Lattice constant a: theory against experiment

hexagonal Ga2S3: calculated: HSE06 hybrid DFT 6.506 Å; r2SCAN meta-GGA 6.476 Å; DFT (PBEsol) 6.407 Å | lab: 6.385 Å (diffraction structure determination)
YbAl2 (Fd-3m): calculated: DFT (PBEsol) 7.787 Å; DFT-LDA 7.696 Å; HSE06 hybrid DFT 7.974 Å | lab: 7.884 Å (powder XRD); 7.877 Å (Cu2Mg type); 7.88 Å (MgCu2 type (C15))
anti-CdI2-type Ti2O (P-3m1): calculated: r2SCAN meta-GGA 2.953 Å; DFT (PBEsol) 2.953 Å; DFT (PBE) 2.979 Å | lab: 2.959 Å (anti-CdI2 type, 298 K); 2.96 Å (anti-CdI2 type, 298 K); 2.959 Å (hexagonal)
BS (R3m): calculated: r2SCAN+rVV10 3.034 Å | lab: 3.052 Å (rhombohedral, gamma-GaS type, hexagonal setting, powder X-ray diffraction)
CeRh2As2 (P4/nmm): calculated: DFT (PBE) 4.284 Å | lab: 4.283 Å (CaBe2Ge2-type tetragonal, 300 K, x-ray diffraction)
Na6MnTe4 (P63mc): calculated: DFT (PBEsol) 9.977 Å | lab: 10.14 Å
B20 RhGe: calculated: r2SCAN meta-GGA 4.906 Å; DFT (PBEsol) 4.845 Å | lab: 4.862 Å (FeSi type (B20)); 4.859 Å (295 K, powder X-ray diffraction)
CrGa4 (Im-3m): calculated: DFT (PBE) 5.668 Å; r2SCAN meta-GGA 5.6 Å; DFT (PBEsol) 5.581 Å | lab: 5.64 Å (PtHg4 type)